We ran r²SCAN on CuAu₃S₂ (space group P1̄) and found that its ion-clamped dielectric constant (r²SCAN) is 8.04.

When Li4Al3H12(BH4) (space group I-4) is calculated with r²SCAN, the ion-clamped dielectric constant (r²SCAN) is 2.37.

We ran r²SCAN on RaCd2P2 (space group I4/mmm) and found that its ion-clamped dielectric constant (r²SCAN) is 10.41.

We ran r²SCAN on TlInSe₂ (space group I4/mcm) and found that its ion-clamped dielectric constant (r²SCAN) is 8.84.

We ran r²SCAN on SrHgO₂ (space group R3̄m) and found that its ion-clamped dielectric constant (r²SCAN) is 3.55.

When Cd₂AlPN₄ (space group I4̄) is calculated with r²SCAN, the ion-clamped dielectric constant (r²SCAN) is 5.32.

When Na₃Si₅B₃O₁₆ (space group P6₃) is calculated with r²SCAN, the ion-clamped dielectric constant (r²SCAN) is 2.48.

When LiPbBiCl6 (space group P-6) is calculated with r²SCAN, the ion-clamped dielectric constant (r²SCAN) is 5.30.

We ran r²SCAN on cotunnite-type CaCl₂ (space group Pnma) and found that its ion-clamped dielectric constant (r²SCAN) is 3.24.

When BaPb₂F₆ (space group P3) is calculated with r²SCAN, the ion-clamped dielectric constant (r²SCAN) is 3.12.

When ReSeS (space group F4̄3m) is calculated with r²SCAN, the ion-clamped dielectric constant (r²SCAN) is 13.47.

When berlinite AlPO₄ (space group P3₁21) is calculated with r²SCAN, the ion-clamped dielectric constant (r²SCAN) is 2.27. In the lab, it shows an electronic permittivity of 2.32 (in the basal plane, optical value quoted from Weber's handbook).

When BaAl₂Se₄ (space group P4/nbm) is calculated with r²SCAN, the ion-clamped dielectric constant (r²SCAN) is 4.82.

When Ba₂B₃O₄F₅ (space group P2₁) is calculated with r²SCAN, the ion-clamped dielectric constant (r²SCAN) is 2.57.

When double perovskite Cs₂AgInBr₆ (space group Fm3̄m) is calculated with r²SCAN, the ion-clamped dielectric constant (r²SCAN) is 4.08.

We ran r²SCAN on MgInGaTe4 (space group I-4) and found that its ion-clamped dielectric constant (r²SCAN) is 7.35.

We ran r²SCAN on BaAg₂SnSe₄ (space group I222) and found that its ion-clamped dielectric constant (r²SCAN) is 6.91.

When GaSe (space group C2/m) is calculated with r²SCAN, the ion-clamped dielectric constant (r²SCAN) is 7.00. Measurements on GaSe (phase not stated) find an electronic permittivity of 7 (single crystal, optical dielectric constant).

When LiLuO2 (space group R-3m) is calculated with r²SCAN, the ion-clamped dielectric constant (r²SCAN) is 3.69.

When GaF₃ (space group R3̄) is calculated with r²SCAN, the ion-clamped dielectric constant (r²SCAN) is 2.07.

We ran r²SCAN on Cu₂CdI₄ (space group I4̄2m) and found that its ion-clamped dielectric constant (r²SCAN) is 5.15.

We ran r²SCAN on BiO₂ (space group C2/c) and found that its ion-clamped dielectric constant (r²SCAN) is 6.29.

We ran r²SCAN on MgAlSe₂Br (space group P3m1) and found that its ion-clamped dielectric constant (r²SCAN) is 4.49.

We ran r²SCAN on Ba2SrCl6 (space group P-62m) and found that its ion-clamped dielectric constant (r²SCAN) is 3.14.